Computed values

Within r²SCAN, Ga2In2Ba [I4/mmm] is found to have a DOS(E_F) of 0.34 per eV per atom.

Nb2VTe2Se4 [P3m1] was studied in r2SCAN+rVV10, where its nearest-neighbour Nb–Se distance equals 2.61 Å and its nearest-neighbour V–Te distance equals 2.69 Å.

GaZn2Ni5B2 [P4/mbm] was studied in r²SCAN, where its unscreened Drude plasma frequency ħω_p equals 3.91 eV, its lowest unscreened intraband plasma energy over electric-field directions equals 3.15 eV, its lowest plasmon energy ħω_pl equals 15.55 eV, its quasi-static Q_LSPR (−ε_1/ε_2) at 633 nm equals 0.40, its solar absorptivity of the opaque material equals 39 % and its luminous transmittance of a 10 nm thick film equals 33 %.

Within r²SCAN, PdCa2Si3 [Fmmm] is found to have a R at λ = 450 nm of 38 %, a R at λ = 550 nm of 40 %, a R at λ = 633 nm of 40 % and a R at λ = 650 nm of 40 %.

Measurements on Na3(HSO4)(SO4) (P21/c) find a volume of 12.87 Å³/atom (294 K, diffraction). Within r²SCAN, Na3(HSO4)(SO4) [P21/c] is found to have a mean atomic volume of 13 Å^3/atom.

Within r²SCAN, ZnBeS2 [R3m] is found to have an E_f of -1.1 eV atom⁻¹.

Within r²SCAN, Ga2InLa8 [C2/m] is found to have a hyperbolic bandwidth of 0.00 eV and an avg. Im ε_inter for λ from 800 to 2500 nm of 50.

Au8Ag2Mg [C2/m] was studied in r²SCAN, where its 44 component of the elastic stiffness tensor in Voigt notation equals 42.6 GPa, its 55 component of the elastic stiffness tensor in Voigt notation equals 23.3 GPa, its 66 component of the elastic stiffness tensor in Voigt notation equals 41.9 GPa, its 15 component of the elastic stiffness tensor in Voigt notation equals -5.4 GPa, its 25 component of the elastic stiffness tensor in Voigt notation equals -1.3 GPa and its 35 component of the elastic stiffness tensor in Voigt notation equals 7.2 GPa.

Within r2SCAN+rVV10, C3H3N5O4 [P21/c] is found to have a ΔE_hull of 630 meV per atom, a cohesive energy of 4.45 eV atom⁻¹ and a theoretical density of 1.89 g/cc.

Within r2SCAN+rVV10, AuPtBaSb2 [P21/m] is found to have a DOS(E_F) of 0.31 per eV per atom.

BaFe3As3 [P21/m] was studied in r²SCAN, where its DOS(E_F) equals 0.25 per eV per atom.

Within r²SCAN, Ag4MgY5 [P4/mmm] is found to have a R at λ = 450 nm of 41 %, a R at λ = 550 nm of 46 %, a R at λ = 633 nm of 51 % and a R at λ = 650 nm of 52 %.

CaSbS2F [P4/nmm] was studied in r2SCAN+rVV10, where its mean Ca Bader volume equals 12.3 Å3, its mean Sb Bader volume equals 21.0 Å3, its mean S Bader volume equals 27.6 Å3 and its mean F Bader volume equals 12.5 Å3.

Within r²SCAN, Ni8Mg [I4/mmm] is found to have an avg. Im ε_inter for λ from 800 to 2500 nm of 43.

Zn12Cu6Fe [R-3] was studied in r²SCAN, where its E_f equals -0.1 eV atom⁻¹.

ZnCu2Ca2 [C2/c] was studied in r²SCAN, where its real part of the relative permittivity at 633 nm equals -13 and its imaginary dielectric function ε_2(633 nm) equals 10.